DFT results

trigonal ordered Sn0.5Ge0.5Se2 (P-3m1, #164), under biaxial strain of +2% in the (0001) plane by r2SCAN+D3(BJ) → mean atomic volume 25.1 Å^3/atom
Al2CaS4 (Fd-3m) by PET-OMAD-S+D3(BJ) (machine-learned potential) → elastic stiffness constant C11 82.11 GPa, elastic stiffness constant C12 95.84 GPa, elastic stiffness constant C13 66.90 GPa, elastic stiffness constant C33 108.0 GPa, elastic stiffness constant C44 -7.82 GPa
Li2HCl (P4/mbm) by GGA-PBE → lowest optical phonon frequency at Γ (imaginary shown as negative) -236.7 cm⁻¹, mean high-frequency relative permittivity 3.265
magnesium monoxide (MgO), under biaxial strain of -2.4% in the (111) plane by RPBE → E_strain 13.33 meV per atom, mean in-plane stress (negative in compression) -9.075 GPa
InGa2P2Sb (I-4m2) by HSE06 hybrid DFT → theoretical band gap 0.94 eV
rhombohedral ordered RuGe0.25Si0.75 (R3, #146) by r2SCAN meta-GGA → mean atomic volume 13.4 Å^3/atom
rhombohedral ordered GaP0.5Sb0.5 (R3m, #160), under biaxial strain of +1% in the (0001) plane by GGA-PBE → unit cell dimension a 4.188 Å, c-axis length 20.30 Å, mass per unit volume 4.721 g cm⁻³, avg. NN distance r_NN 2.474 Å, shortest P nearest-neighbour distance 2.381 Å, longest center-to-vertex distance in the P coordination polyhedron 2.517 Å
hexagonal lithium niobite (LiNbO2) (P6_3/mmc, #194), under biaxial strain of -0.5% in the (0001) plane by GLLB-SC → theoretical band gap 2.39 eV
rhombohedral PbMgSeTe (R3m, #160) by SevenNet-l3i5 (machine-learned potential) → incompressibility 42 GPa
hexagonal TiMo3S8 (P-6m2, #187), under biaxial strain of -2% in the (0001) plane by r2SCAN+D3(BJ) → lattice strain perpendicular to the (0001) planes 0.762 %
tetragonal SmRuSi (P4/nmm, #129), under biaxial strain of +1.6% in the (001) plane by GGA-PBEsol → DOS within ~0.2 eV of E_F 3.666 states/eV per atom, spin polarization near the Fermi level 91.97 %, maximum local spin moment 5.496 μ_B, E_strain 5.897 meV per atom, mean in-plane stress (negative in compression) 3.223 GPa
monoclinic CaZn3O4 (C2/m, #12) by DFT-LDA → avg. NN distance at the Ca site (6 neighbors) 2.258 Å
SnSSe (P3m1), P3m1 order with 40% unlike pairs by DFT-LDA → mean atomic volume 23.0 Å^3/atom
fcc Ir (Fm-3m) by GGA-PBEsol → elastic stiffness constant C44 282.0 GPa, Poisson's ratio ν_H in the Hill approximation 0.243, aggregate compressional wave velocity V_P 5.614 km/s, transverse wave speed c_T in a polycrystalline solid 3.270 km/s, Debye temperature from elastic wave velocities 447.2 K [lab value: C44 270 GPa (0 K), Poisson's ratio 0.26, longitudinal speed of sound 5.38 km/s (298 K), transverse speed of sound 3.29 km/s (polycrystal), Debye temperature 420 K (cubic)]
orthorhombic Ga6PAs3Sb2 (Pmm2, #25) by r2SCAN meta-GGA → theoretical band gap 0.75 eV
orthorhombic AgCuAu2Sn2 (Cmcm, #63) by PET-OMat-S (machine-learned potential) (remark: without LO-TO splitting) → top zone-centre optical mode 172 cm⁻¹
cubic Hf6Co15Ni8 (Fm-3m, #225) by GGA-PBE → enthalpy of formation -0.29 eV atom⁻¹
orthorhombic MnFePtNi5 (Pmm2, #25), in the unit cell of MnFeCoNi5 by BLYP → DOS within ~0.2 eV of E_F 0.843 states/eV per atom, spin polarization near the Fermi level -17.29 %, maximum local spin moment 3.141 μ_B
Ac2ZnPb (Fm-3m) by GGA-PBEsol (remark: without LO-TO splitting) → top zone-centre optical mode 91 cm⁻¹
orthorhombic ScPb2NbO6 (Pmm2, #25), (010) plane strained biaxially by -3%, remaining dimensions unchanged by GGA-PBE (remark: doubtful) → effective mass of electrons 0.75 m_e
CsScCl4 (P42/nmc), -1% biaxial strain in the (001) plane by rev-vdW-DF2 (remark: doubtful) → effective mass of electrons 2.64 m_e
trigonal ZrMoSeSTe2 (P3m1, #156) by DFT-LDA (remark: doubtful: it includes the strain energy of another functional's geometry) → enthalpy of formation -0.74 eV atom⁻¹
tetragonal Ca2HfZrO6 (P4/mmm, #123) by r2SCAN meta-GGA → effective mass of electrons 0.53 m_e
ZrHfTi2Si4 (Pmmm) by r2SCAN meta-GGA → DOS within ~0.2 eV of E_F 0.485 states/eV per atom